When monoclinic Ca3Co2TiO8 (calcium cobalt titanium oxide) in P21 is calculated with r²SCAN, the largest spin moment on one atom is 3.010 μB.

When CsCl-type ZnAg is calculated with r²SCAN, the density of states within about 0.2 eV of the Fermi level is 0.236 states/eV per atom, the mean Fermi velocity is 15.21 10⁵ m/s, the shear modulus (Hill average) is 26.66 GPa, the Young's modulus (Hill average) is 73.92 GPa, the elastic constant C11 is 116.8 GPa and the elastic constant C12 is 104.5 GPa. Experiment gives it a C11 of 101.9 GPa (ultrasonic pulse-echo data of Matsuo 1980).